InGaSeTe (space group P4/mbm, #127) by DFT (PBE) -> density of states within about 0.4 eV of the Fermi level 0.069 states/eV per atom, energy relative to the Fmmm order -5.180 meV/atom
ThCu4Al8 (space group I4/mmm, #139) by r2SCAN meta-GGA -> density of states within about 0.4 eV of the Fermi level 0.370 states/eV per atom, shear modulus (Hill average) 59.74 GPa, Young's modulus (Hill average) 152.7 GPa, elastic constant C11 207.5 GPa, elastic constant C12 67.79 GPa, elastic constant C13 74.64 GPa
Fe2Ta4S5Se5 (space group Cm, #8), AFM, alternating (001) planes by DFT-LDA -> density of states within about 0.4 eV of the Fermi level 0.429 states/eV per atom, largest spin moment on one atom 0.001 μB
Ta3Nb3C2N4 (space group Cm, #8) by r2SCAN meta-GGA -> density of states within about 0.4 eV of the Fermi level 0.323 states/eV per atom
Ge3Si2C (space group Cm, #8), strained +3% in shear between [001] and [010] by GFN1-xTB (tight binding) (remark: doubtful: the cells may differ in a second way, such as a distortion that only some of them made, so their differences needn't come from the stated change) -> density of states within about 0.4 eV of the Fermi level 0.111 states/eV per atom, energy relative to the unstrained cell 1.071 meV/atom
MgCd2CoO4 (space group Cm, #8) by optB88-vdW -> density of states within about 0.4 eV of the Fermi level 0.304 states/eV per atom, largest spin moment on one atom 2.385 μB
Al3B3N4Sb2 (space group P3m1, #156) by PBE+D3(BJ) (remark: doubtful) -> density of states within about 0.4 eV of the Fermi level 0.169 states/eV per atom
Li8VO6 (space group R-3), +0.75% biaxial strain in the (0001) plane by DFT (PBEsol) (remark: doubtful: the average over energy may be far from the value at the Fermi level itself, and can even change the other way) -> density of states within about 0.4 eV of the Fermi level 0.242 states/eV per atom
ordered MoSe0.75Te1.25 (space group Pm, #6) by SCAN -> density of states within about 0.4 eV of the Fermi level 0.264 states/eV per atom
Zr3Mo3C2N4 (space group P3m1) by DFT-LDA -> density of states within about 0.4 eV of the Fermi level 0.434 states/eV per atom
ZrCo6Ge6 (space group P6/mmm, #191), (11-20) biaxial strain, ε = +0.8% by DFT (PBEsol) -> density of states within about 0.4 eV of the Fermi level 0.710 states/eV per atom
Ti8Al4CN3 (space group P-3m1, #164) by DFT (PBE) -> density of states within about 0.4 eV of the Fermi level 0.452 states/eV per atom
ordered Si0.5Sn0.5 (space group P3m1, #156) by DFT (PBE) -> density of states within about 0.4 eV of the Fermi level 0.106 states/eV per atom
ZrMoSe2Te2 (space group Pm, #6) by revTPSS -> density of states within about 0.4 eV of the Fermi level 0.632 states/eV per atom
Ni5Cu3In4 (space group P3m1) by DFT-LDA -> density of states within about 0.4 eV of the Fermi level 0.546 states/eV per atom
VSeTe (space group P3m1, #156) by DFT-LDA -> density of states within about 0.4 eV of the Fermi level 0.749 states/eV per atom, spin polarisation near the Fermi level -15.68 %, largest spin moment on one atom 0.673 μB
delta-MoN (space group P63mc, #186), (0001) biaxial strain, ε = -3% by DFT (PBEsol) -> density of states within about 0.4 eV of the Fermi level 0.437 states/eV per atom, energy relative to the unstrained cell 39.03 meV/atom, mean in-plane stress, positive in tension -22.49 GPa
Ba3Ag2 (space group R-3), -2% uniaxial strain along [11-20] by PW91 -> density of states within about 0.4 eV of the Fermi level 0.846 states/eV per atom
ordered Zr0.5Ti0.5H (space group Pm, #6), (001) biaxial strain, ε = -1.5% by DFT (PBE) -> density of states within about 0.4 eV of the Fermi level 0.628 states/eV per atom, energy relative to the unstrained cell 3.550 meV/atom, mean in-plane stress, positive in tension -3.051 GPa
Ta5TiC6 (space group C2/m, #12), (001) biaxial strain, ε = +3% by DFT (PBEsol) -> density of states within about 0.4 eV of the Fermi level 0.327 states/eV per atom, energy relative to the unstrained cell 36.77 meV/atom, mean in-plane stress, positive in tension 17.59 GPa
Li7Ge2 (space group Cmmm) by DFT (PBE) -> density of states within about 0.4 eV of the Fermi level 0.144 states/eV per atom, shear modulus (Hill average) 26.72 GPa, Young's modulus (Hill average) 62.23 GPa, Poisson's ratio (Hill average) 0.165, longitudinal speed of sound in a polycrystal 5.310 km/s, transverse speed of sound in a polycrystal 3.365 km/s
Hf3CN2 (space group P21/m, #11), (001) biaxial strain, ε = -2% by r2SCAN meta-GGA -> density of states within about 0.4 eV of the Fermi level 0.242 states/eV per atom, energy relative to the unstrained cell 17.44 meV/atom, mean in-plane stress, positive in tension -11.79 GPa
Mn3S4 (space group Fd-3m, #227), (111) biaxial strain, ε = +3.6% by DFT (PBE) -> density of states within about 0.4 eV of the Fermi level 0.578 states/eV per atom, spin polarisation near the Fermi level 65.64 %, largest spin moment on one atom 3.830 μB
Cu2CoSiS4 (space group I-42m) by optB88-vdW -> density of states within about 0.4 eV of the Fermi level 0.373 states/eV per atom, largest spin moment on one atom 2.080 μB
Ta3Al3C5 (space group P63/mmc) by DFT (PBE) -> density of states within about 0.4 eV of the Fermi level 0.249 states/eV per atom
Ta2WCo9 (space group R3m, #160) by WC -> density of states within about 0.4 eV of the Fermi level 0.971 states/eV per atom
Co9S8 (space group Fm-3m, #225), -2% strain applied along the [001] axis by LAK -> density of states within about 0.4 eV of the Fermi level 0.423 states/eV per atom
V4AlN3 (space group P63/mmc, #194) by DFT (PBEsol) -> density of states within about 0.4 eV of the Fermi level 0.723 states/eV per atom
ordered Si3.5Ge1.5C2 (space group Imm2, #44), (001) biaxial strain, ε = -1.5% by DFT (PBE) -> density of states within about 0.4 eV of the Fermi level 0.152 states/eV per atom
MnB2 (space group P6/mmm, #191), at a pressure of 20 GPa by DFT (PBEsol) -> density of states within about 0.4 eV of the Fermi level 0.286 states/eV per atom, largest spin moment on one atom 1.959 μB; vs measured: MnB2 (P6/mmm) at ambient pressure: ordered moment = 2.6 μB (powder, for Mn, neutron diffraction)
ZrMoO2 (space group P-6, #174) by r2SCAN meta-GGA -> density of states within about 0.4 eV of the Fermi level 0.582 states/eV per atom
FePdOSe (space group Pm, #6) by DFT-LDA -> density of states within about 0.4 eV of the Fermi level 0.815 states/eV per atom